Computed values

Compound & Symmetry & Case & Method & Remark & Result & experimental value \\
\hline
Fe1 Rh4 & #166 & at 4 GPa & PBEsol & doubtful & magnetic moment 0.51 μ_B/atom & - \\
Ag2 Cr1 Pt9 & #123 & FM spin arrangement & HSE06 & - & calculated E_gap 0.00 eV & - \\
Nb1 S2 Se6 Sn3 & #10 & - & rev-vdW-DF2 & - & average distance from the Nb site to its 6 nearest neighbors 2.622 Å & - \\
Ag5 Pt3 & #166 & - & PBEsol & - & enthalpy of formation -0.02 eV per atom & - \\
Mo3 S7 Ta1 Te1 & #156 & - & HSE06+D3(BJ) & - & calculated E_gap 0.00 eV & - \\
ordered Zr1.5Ti1.5Pb & #187 & - & MACE-MPA-0 (machine-learned potential) & - & lowest optical-branch frequency at the BZ center (negative for an imaginary mode) 48.32 1/cm & - \\
Al2 C1 Ir1 Ni4 Ru1 & #123 & ε_[110] = +1.2%, uniaxial & optPBE-vdW & - & DOS near EF (about ±0.4 eV) 0.637 states/eV per atom & - \\
Co2PdSi2 & P4/mbm & - & r2SCAN+rVV10 & doubtful: it includes the strain energy of another functional's geometry & enthalpy of formation -0.45 eV per atom & - \\
Al4 Rh3 & #166 & - & r²SCAN & - & mean atomic volume 14.6 A^3/atom & - \\
NiAs-type magnesium telluride & #194 & ε_[1-100] = +0.5%, uniaxial & r²SCAN & - & mean atomic volume 26.3 A^3/atom & unstrained MgTe (P63mc): volume 32.42 Å³/atom (diffraction) \\
Cr1 Ni6 Ti1 & #25 & - & PET-OMat-S (machine-learned potential) & - & enthalpy of formation -0.23 eV per atom & - \\
Mn2 Ni4 Pd1 Pt1 & #47 & under biaxial strain of +0.75% in the (001) plane & PBEsol+DMFT & - & long-time d-shell moment in the paramagnet (maximum over sites) 3.735 μ_B; largest instantaneous d-shell magnetic moment 3.863 μ_B & - \\
Cr1 Fe3 S6 & #148 & - & MACE-MPA-0 (machine-learned potential) & - & enthalpy of formation -0.42 eV per atom & - \\
MnAu5Ag2 & I4/mmm & - & r2SCAN+rVV10 & - & mean atomic volume 16.9 A^3/atom & - \\
C2 Cu1 N2 Se2 & #12 & - & HSE06+D3(BJ) & doubtful & calculated E_gap 0.24 eV & - \\
PrAg2In & Fm-3m & - & PBEsol & not the ground state & magnetic moment 0.54 μ_B/atom & - \\